Ir<sub>7</sub>Cr<sub>3</sub> (space group Amm2, no. 38)
functional: r²SCAN
volume: 13.7 Å³ per atom

GaPt<sub>3</sub>Y<sub>4</sub> (space group Pm, no. 6)
functional: r²SCAN
volume: 22.5 Å³ per atom

scheelite-type sodium perrhenate
functional: r²SCAN
volume: 13.8 Å³ per atom

wolframite-type ScTaO4 (space group P2/c)
functional: r²SCANh
volume: 11.6 Å³ per atom

wolframite-type gallium tantalate
functional: r²SCAN+U
volume: 10.6 Å³ per atom

Ga<sub>2</sub>Sc<sub>2</sub>La<sub>2</sub>O (space group I4/mmm, no. 139)
functional: r²SCAN
volume: 22.5 Å³ per atom

NiSrF<sub>4</sub> (space group Cmc2<sub>1</sub>, no. 36)
functional: r²SCAN+U
volume: 13.4 Å³ per atom

Mn<sub>3</sub>NaBr<sub>8</sub> (space group C2/m, no. 12)
functional: r²SCAN+U+rVV10
volume: 27.0 Å³ per atom

In<sub>4</sub>HgTe<sub>3</sub> (space group P2/c, no. 13)
functional: r²SCAN+rVV10
volume: 29.4 Å³ per atom

AlMo<sub>2</sub>TiC<sub>2</sub> MAX phase
functional: r²SCAN
volume: 12.1 Å³ per atom

barium pyrovanadate (Ba<sub>2</sub>V<sub>2</sub>O<sub>7</sub>) (space group P-1, no. 2)
functional: r²SCAN
volume: 16.4 Å³ per atom

MnNi4Zn3 (space group I4/mmm)
functional: r²SCAN
volume: 11.7 Å³ per atom

CuAsO<sub>4</sub> (space group C2/c, no. 15)
functional: r²SCAN
volume: 13.5 Å³ per atom

sodium orthostannate (Na<sub>4</sub>SnO<sub>4</sub>) (space group P-1, no. 2)
functional: r²SCANh
volume: 14.7 Å³ per atom
measured: volume = 15.05 Å³/atom (293 K, diffraction)

Al<sub>10</sub>Ru<sub>2</sub>Pr (space group Cmcm, no. 63)
functional: r²SCAN
volume: 16.4 Å³ per atom

AlInZnS<sub>4</sub> (space group I-4, no. 82)
functional: r²SCAN+rVV10
volume: 22.3 Å³ per atom